double perovskite Cs2AgSbBr6 (Fm-3m): theory against experiment

Band gap
- calculated, PBE+D3: 0.89 eV
- calculated, HSE06: 1.63 eV
- calculated, LDA: 0.48 eV
- calculated, LAK: 1.38 eV
- calculated, AM05: 0.81 eV
- calculated, GW (G0W0 from r²SCAN): 2.00 eV
- calculated, PBEsol: 0.64 eV
- calculated, r2SCAN: 1.11 eV
- calculated, HSEsol: 1.57 eV
- calculated, MGGAC: 1.56 eV
- calculated, PBE: 0.87 eV
- experiment: 1.64 eV (double perovskite, indirect)

Lattice constant a
- calculated, PBE: 11.37 Å
- calculated, HSE06: 11.31 Å
- experiment: 11.158 Å (single crystal, single-crystal X-ray diffraction)